Computed values

* Al2O6W in P6/mcc: r2SCAN0 calculated bandgap energy 6.68 eV
* AsBe4Te3 in I-42m: r2SCAN+rVV10 calculated bandgap energy 0.00 eV
* Ga5PSb4 in I-4: HSE06 calculated bandgap energy 1.07 eV
* NaGa3SnP4 in P3m1: HSE06 calculated bandgap energy 1.38 eV
* Ba3O4Pd in Cmcm: HSE06 calculated bandgap energy 2.02 eV
* GdRb2S4Y in R-3m: HSE06 calculated bandgap energy 3.28 eV
* Ni3O6Te in R3: r2SCANh calculated bandgap energy 3.08 eV; vs experiment: optical gap = 2.6 eV (roughly, the onset of strong interband transitions, at 4.2 and 300 K, from optical transmittance, on a single crystal)
* Al2As4GaTl in I-42m: HSE06 calculated bandgap energy 1.25 eV
* Mg19N18Zn8 in P31m: r²SCAN calculated bandgap energy 0.73 eV
* SrSnN2 in R-3m: HSE06 calculated bandgap energy 2.16 eV
* As2NiZr2 in P63/mmc: r²SCAN calculated bandgap energy 0.00 eV
* Al3Ca2O6 in I-43m: HSE06 calculated bandgap energy 1.79 eV
* MgSnAsP in I212121: HSE06 calculated bandgap energy 1.72 eV
* Pd3Rb2Te4 in Fmmm: HSE06 calculated bandgap energy 1.04 eV
* B2HfO5 in P1: HSE06 calculated bandgap energy 6.40 eV
* AsCd2P in P21/c: HSE06 calculated bandgap energy 0.89 eV